First-principles data

Within DFT-r2SCAN, rock-salt zirconium mononitride (remark: without LO-TO splitting) is found to have a highest Γ-point phonon frequency of 490 cm^-1. Within SevenNet-0 (machine-learned potential), AgTlGe2O6 in #148 (remark: without LO-TO splitting) is found to have a highest Γ-point phonon frequency of 571 cm^-1. Within DFT-PBE, CuAu-ordered GaP0.5As0.5 (biaxial ε∥ = -2%, (001) plane) (remark: without LO-TO splitting) is found to have a highest Γ-point phonon frequency of 350 cm^-1. barium scandium tantalum oxide (Ba2ScTaO6) in #123 was studied in DFT-PBEsol (remark: without LO-TO splitting), where its highest Γ-point phonon frequency equals 751 cm^-1. Within DFT-PBEsol, Sc3InN4 in P4/mmm (remark: without LO-TO splitting) is found to have a highest Γ-point phonon frequency of 614 cm^-1. AlH3 (aluminium hydride) in #167 was studied in DFT-r2SCAN (remark: without LO-TO splitting), where its highest Γ-point phonon frequency equals 2060 cm^-1. Al3PAs2 in #44 was studied in DFT-PBE (remark: without LO-TO splitting), where its highest Γ-point phonon frequency equals 408 cm^-1. rock-salt AgBr in Fm-3m (-1% biaxial strain in the (111) plane) was studied in DFT-PBEsol (remark: without LO-TO splitting), where its highest Γ-point phonon frequency equals 93 cm^-1. When unstrained AgBr (Fm-3m) is measured, the highest zone-centre phonon is 85 cm⁻¹ (25 K, far-infrared reflection).